{"compound": "ilmenite-type MgSnO3", "space_group": "R-3", "method": "WC", "average volume per atom [Å^3/atom]": 11.6}
{"compound": "W4Nb", "space_group": "R-3m", "method": "DFT (PBE)", "computed electronic band gap [eV]": 0.00}
{"compound": "Si₄GeCSn₂", "space_group": "Cm", "system": "biaxially strained by -0.75% in the (001) plane", "method": "r2SCAN meta-GGA", "cell parameter a [Å]": 14.36, "length of lattice vector b [Å]": 3.839, "unit-cell parameter c [Å]": 6.728, "density [g cm⁻³]": 4.370, "mean nearest-neighbour (NN) spacing [Å]": 2.200, "shortest center-to-vertex distance in the C coordination polyhedron [Å]": 1.928}
{"compound": "trigonal Ti₂C", "space_group": "R-3m", "system": "biaxially strained by -1.5% in the (10-10) plane", "method": "DFT (PBEsol)", "average DOS within approximately ±0.2 eV of the Fermi level [states/eV per atom]": 0.579, "Fermi-surface average of vF [10⁵ m/s]": 3.051, "E_strained − E_unstrained [meV/atom]": 6.659, "mean biaxial stress (tension positive) [GPa]": -4.703}
{"compound": "MnFeNi2", "space_group": "Imm2", "system": "+0.5% biaxial strain in the (001) plane", "method": "DFT (PBEsol)", "computed electronic band gap [eV]": 0.00}
{"compound": "Cr2WVN4", "space_group": "P3m1", "method": "MACE-MPA-0 (machine-learned potential)", "remark": "without LO-TO splitting", "top zone-centre optical mode [1/cm]": 551}
{"compound": "niobium tungsten vanadium sulfide NbWV₂S₈", "space_group": "P-6m2", "system": "spin polarisation off", "method": "DFT-LDA", "remark": "doubtful: it includes the strain energy of another functional's geometry", "energy relative to the ferromagnetically initialized configuration [meV per V atom]": -13.68}
{"compound": "tantalum molybdenum nitride TaMoN₂", "space_group": "P-6m2", "method": "PET-OMat-S (machine-learned potential)", "G_Hill [GPa]": 121.3, "aggregate Young's modulus Y (VRH) [GPa]": 322.1, "elastic stiffness constant C11 [GPa]": 402.8, "elastic stiffness constant C12 [GPa]": 219.1, "elastic stiffness constant C13 [GPa]": 274.8, "elastic stiffness constant C33 [GPa]": 508.0}
{"compound": "SnSi4Ge5", "space_group": "Cm", "system": "+4.5% uniaxial strain along [001]", "method": "DFT (PBE)", "first-shell Si bond distance (max.) [Å]": 2.519, "mean ε_trans [%]": -0.587}
{"compound": "Ba₃SrZr₂Nb₂O₁₂", "space_group": "I4mm", "system": "uniaxial strain ε = +0.5% along [001]", "method": "PET-OMAD-S (machine-learned potential)", "average volume per atom [Å^3/atom]": 14.0}
{"compound": "titanium platinum silicide TiPtSi", "space_group": "Pnma", "method": "PET-MAD-S 1.6 (machine-learned potential)", "remark": "without LO-TO splitting", "top zone-centre optical mode [1/cm]": 428}
{"compound": "Ge₃SnO₈", "space_group": "C2/m", "method": "DFT (PBE)", "hole effective mass (harmonic mean over directions) [mₑ]": 1.411}
{"compound": "indium gallium telluride InGaTe₂", "system": "freestanding sheet", "method": "MS2", "remark": "doubtful", "ionization potential [eV]": 5.53}
{"compound": "Ge11Sn", "space_group": "P3m1", "method": "DFT (PBEsol)", "average volume per atom [Å^3/atom]": 23.8}
{"compound": "hexagonal close-packed Ti", "method": "DFT (PBE)", "lowest ω_opt(Γ) (< 0 if imaginary) [1/cm]": 132.7}
{"compound": "mercury sulfide HgS", "space_group": "P3₁21", "method": "r2SCAN meta-GGA", "remark": "doubtful", "average DOS within approximately ±0.4 eV of the Fermi level [states/eV per atom]": 0.250}
{"compound": "gold aluminum chromium sulfide AuAlCr₄S₈", "space_group": "F-43m", "method": "MACE-MPA-0 (machine-learned potential)", "formation enthalpy [eV per atom]": -0.70}
{"compound": "IrAgCd₄Al₂ intermetallic", "space_group": "R3m", "method": "DFT (PBE)", "computed electronic band gap [eV]": 0.00}
{"compound": "hafnium zirconium sulfide Hf₃Zr₂S₁₀", "system": "freestanding sheet, uniaxial Δa/a0 = +0.5%, with a the shortest lattice vector", "method": "RPBE", "electron affinity [eV]": 5.12}
{"compound": "silver iodide Ag₂I₃", "space_group": "R-3c", "method": "GFN1-xTB (tight binding)", "average volume per atom [Å^3/atom]": 32.3}
{"compound": "H₂CdO₂", "space_group": "P3m1", "method": "r²SCAN+D4", "average volume per atom [Å^3/atom]": 10.3, "observed": "H2CdO2 (Cm): volume 9.85 Å³/atom (diffraction)"}
{"compound": "scandium indium bismuth oxide ScInBi₂O₆", "space_group": "R3", "method": "r2SCAN meta-GGA", "electron effective mass [mₑ]": 0.72}
{"compound": "Ru₂BSb", "space_group": "P2₁", "method": "DFT (PBE)", "formation enthalpy [eV per atom]": 0.18}
{"compound": "BaPt5", "space_group": "P6/mmm", "system": "-1% biaxial strain in the (0001) plane", "method": "DFT (PBE)", "average DOS within approximately ±0.2 eV of the Fermi level [states/eV per atom]": 0.660, "E_strained − E_unstrained [meV/atom]": 2.868, "mean biaxial stress (tension positive) [GPa]": -2.153}
{"compound": "TaNbIr2", "space_group": "P4/mmm", "system": "-1.6% biaxial strain in the (001) plane", "method": "DFT (PBEsol)", "lowest ω_opt(Γ) (< 0 if imaginary) [1/cm]": 94.26}
{"compound": "AlPS₄", "space_group": "I222", "method": "MACE-MPA-0+D3(BJ) (machine-learned potential)", "remark": "doubtful: it relaxed to a cell whose proportions differ from the given one's by over 8%", "lowest ω_opt(Γ) (< 0 if imaginary) [1/cm]": 62.91}
{"compound": "MoOS", "space_group": "F-43m", "system": "[001]–[110] shear strain: +1.8%", "method": "DFT-LDA", "magnetization M [μ_B/atom]": 0.66}
{"compound": "rock-salt BaO", "method": "HSE06@PBE", "computed electronic band gap [eV]": 3.38, "observed": "band gap 3.9 eV"}
{"compound": "AgCu₂Au intermetallic", "space_group": "P3m1", "system": "biaxially strained by -1.2% in the (10-10) plane", "method": "DFT (PBEsol)", "remark": "doubtful", "out-of-plane strain normal to (10-10) [%]": 1.517}
{"compound": "SnSiO4", "space_group": "Cc", "system": "-0.5% uniaxial strain along [100]", "method": "DFT (PBE)", "cell parameter a [Å]": 12.19, "length of lattice vector b [Å]": 9.028, "unit-cell parameter c [Å]": 5.120, "density [g cm⁻³]": 2.714, "mean nearest-neighbour (NN) spacing [Å]": 1.739, "shortest center-to-vertex distance in the Si coordination polyhedron [Å]": 1.624}
{"compound": "tin titanium nitride SnTiN₂", "space_group": "Ima2", "method": "DFT (PBE)", "computed lowest direct bandgap [eV]": 1.171}
{"compound": "rock-salt SnTe", "space_group": "Fm-3m", "method": "r2SCAN meta-GGA", "bulk modulus B [GPa]": 44, "observed": "bulk modulus 45.7 GPa (cubic, single crystal, 80 K, from single-crystal elastic constants)"}